| crystal | symmetry | method | remark | volume [Å³/atom] | measured |
|---|---|---|---|---|---|
| gadolinium mononitride | No. 225 | r2SCANh | - | 15 | volume = 15.62 Å³/atom (diffraction) |
| NaMgF3 | Pnma | rev-vdW-DF2 | - | 11 | volume = 11.25 Å³/atom (250 K, diffraction) |
| Mg3Sb2 | P-3m1 | HSE06+D3 | - | 24 | volume = 26.18 Å³/atom (diffraction) |
| B1 lanthanum monoselenide | - | HSE06 | - | 28 | volume = 27.65 Å³/atom (diffraction) |
| NbSbO4 | No. 33 | HSEsol | - | 13 | volume = 13.47 Å³/atom (diffraction) |
| CuSCN | Pbca | PBE | - | 17 | volume = 16.53 Å³/atom (diffraction) |
| Cu2Sc | No. 139 | PBEsol | - | 15 | - |
| gallium(III) nitride | - | optB88-vdW | - | 12 | volume = 11.52 Å³/atom (diffraction) |
| uvarovite (Cr2Ca3Si3O12) | - | optB86b-vdW | - | 11 | volume = 10.79 Å³/atom (diffraction) |
| LiBaF3 | Pm-3m | r2SCAN0 | - | 12 | - |
| cristobalite-type BPO4 | I-4 | HSE06 | - | 11 | volume = 10.38 Å³/atom (diffraction) |
| manganese(II) tungstate | No. 13 | BEEF-vdW | - | 12 | volume = 11.58 Å³/atom (diffraction) |
| alpha-silver gallate | - | HSEsol | - | 12 | AgGaO2 (Pna21): volume = 13.59 Å³/atom (293 K, diffraction) |
| Heusler SnHfRu2 | - | HSE06 | - | 16 | - |
| C40 chromium disilicide | No. 180 | revPBE | - | 12 | volume = 12.02 Å³/atom (diffraction) |
| Au3Ho | No. 59 | optB86b-vdW | - | 19 | volume = 19.13 Å³/atom (diffraction) |
| Cu2CsI3 | No. 63 | rVV10 | - | 35 | volume = 34.94 Å³/atom (diffraction) |
| Cs2NaBiCl6 | Fm-3m | BLYP | - | 36 | volume = 31.87 Å³/atom (298 K, diffraction) |
| Hg3Se2Br2 | No. 12 | PBE0 | - | 32 | volume = 28.79 Å³/atom (diffraction) |
| L12 uranium trialuminide | - | r²SCAN | - | 20 | volume = 19.23 Å³/atom (diffraction) |
| β-tripotassium hexafluoroaluminate | - | AM05 | - | 16 | - |
| Zn2PN3 | No. 36 | MS2 | - | 10 | - |
| Cu2Sb-type dimanganese antimonide | - | PBEsol | - | 15 | volume = 18.17 Å³/atom (diffraction) |
| ZnSeO3 | Pbca | RPBE | it relaxed far from the starting structure | 18 | volume = 13.40 Å³/atom (diffraction) |
| graphite (carbon) | No. 194 | LDA | - | 9 | volume = 8.82 Å³/atom (diffraction) |
| TlTaS3 | Pnma | HSE06 | - | 24 | volume = 22.97 Å³/atom (diffraction) |
| iron trigallide | No. 136 | PBE | - | 16 | volume = 16.07 Å³/atom (diffraction) |
| Rb3Ti3O(PO4)3(P2O7) | Pca21 | revPBE | - | 15 | - |
| monoclinic WO3 | P21/c | B3LYP | - | 14 | volume = 13.24 Å³/atom (diffraction) |
| A15 V3Ge | Pm-3n | vdW-DF-cx | - | 13 | volume = 13.48 Å³/atom (diffraction) |
| monazite neodymium orthophosphate | - | r2SCAN0 | - | 12 | volume = 12.14 Å³/atom (diffraction) |
| chalcopyrite magnesium silicon diphosphide | - | HSE06 | - | 21 | volume = 20.65 Å³/atom (diffraction) |